Computed values

GGA-PBEsol gives Fe4Pt4Ni3Pd intermetallic (P1) a net magnetization of 1.28 μ_B/atom.
GGA-PBE gives the antifluorite diberyllium boride(111) surface (film thickness 10.6 Å) a work function φ of 4.52 eV.
GGA-PBE gives the Sc_Hf defect in C14 HfAl2 (P6_3/mmc) (1-in-12 replacement) a density of states within about 0.4 eV of the Fermi energy of 0.380 states/eV per atom.
r²SCAN gives a (11-20) slab of NbWMo intermetallic (P3m1) (film thickness 11.2 Å) a density of states within about 0.2 eV of the Fermi energy of 0.636 states/eV per atom.
GGA-PBE predicts that the fergusonite lutetium tantalate(010) surface (C2/c) (film thickness 16.3 Å) has an E_surf of 1.30 J/m2.
PBE+D3(BJ) gives Sn2GeSi (R3m) (remark: doubtful: it includes the strain energy of another functional's geometry) an enthalpy of formation of 0.19 eV/atom.
PW91 predicts that Li2TaSbO6 (R-3) has an effective mass of electrons of 0.62 m₀.
Measurements on PbS0.5Se0.5 (alloy, Fm-3m) find a band gap of 0.33 eV (300 K). WC gives Pb2SSe (P4/nmm) a calculated energy band gap of 0.27 eV.
GGA-PBEsol gives P substituting for N (site 1 of 3) in Ti6CN5 (P-1) (1 in 10) a substitutional energy of 3.96 eV.
Measurements on CrB (Cmcm) find a volume of 8.55 Å³/atom (diffraction). PET-OMat-S (machine-learned potential) gives orthorhombic chromium monoboride a V/N of 8.3 Å³ per atom.
In the lab, GeSe (orthorhombic (GeS-type, Pnma)) shows an ionisation energy of 5.47 eV (photoemission). HSE06@PBE predicts that a 2D sheet of α-germanium selenide (Pnma) (1 layer thick) has an ionisation energy of 4.75 eV.
LDA predicts that a 2D sheet of ZrSnS2Se2 (Pm) (2-layer) has a cleavage energy of 0.21 J/m2.
revPBE gives the CsCl-type ScAg(110) surface (film thickness 9.6 Å) a density of states within about 0.2 eV of the Fermi energy of 1.074 states/eV per atom.
GGA-PBEsol gives a (11-20) slab of Cd4HgS5 (cadmium mercury sulfide) (R3m) (film thickness 8.3 Å) an E_surf of 0.38 J/m2.
MACE-MPA-0 (machine-learned potential) gives NaPd2O3 (R-3m) an arithmetic mean of the Voigt and Reuss shear moduli of 14.74 GPa, a Hill-averaged Young's modulus of 40.23 GPa, an elastic modulus C11 of 109.3 GPa, an elastic modulus C12 of 48.01 GPa, an elastic modulus C13 of 21.45 GPa and an elastic modulus C33 of 67.66 GPa.
LDA predicts that the CsCl-type LiAg(110) surface (film thickness 6.7 Å) has a density of states within about 0.2 eV of the Fermi energy of 0.296 states/eV per atom.
MACE-MPA-0 (machine-learned potential) gives InGaCuO4 (R3m) a V/N of 12.0 Å³ per atom.
r²SCAN predicts that a (11-20) slab of LiYGa4 intermetallic (P-6m2) (film thickness 8.7 Å) has a calculated energy band gap of 0.00 eV.
GGA-PBEsol gives a (110) slab of FeCo2Pt intermetallic (Pmmm) (film thickness 4.2 Å) a density of states within about 0.2 eV of the Fermi energy of 1.018 states/eV per atom, a degree of spin polarisation around E_F of -55.92 % and a maximum local spin moment of 2.777 μ_B.
r²SCAN predicts that HfZr2TiSi4 (hafnium zirconium titanium silicide) (Pm) has a density of states within about 0.4 eV of the Fermi energy of 0.310 states/eV per atom.
r2SCAN+D3(BJ) gives the Ga_Si defect (site 2 of 3) in Ge3Si3C2 (P3m1) (1-in-12 replacement) a density of states within about 0.4 eV of the Fermi energy of 0.169 states/eV per atom.
LAK predicts that Hf3Ti3O (hafnium titanium oxide) (Cm) (remark: doubtful: it includes the strain energy of another functional's geometry) has an enthalpy of formation of -0.83 eV/atom.
PET-OMAD-S (machine-learned potential) gives Ta2NbC3 (tantalum niobium carbide) (I4/mmm) a lowest ω_opt(Γ) (< 0 if imaginary) of 111.5 cm-1.
PET-MAD-S 1.6 (machine-learned potential) predicts that a neutral Hf vacancy in HfMoPb2S4 (P-6m2) (32-atom cell, from the pure elements) has a ΔE_f of 4.10 eV.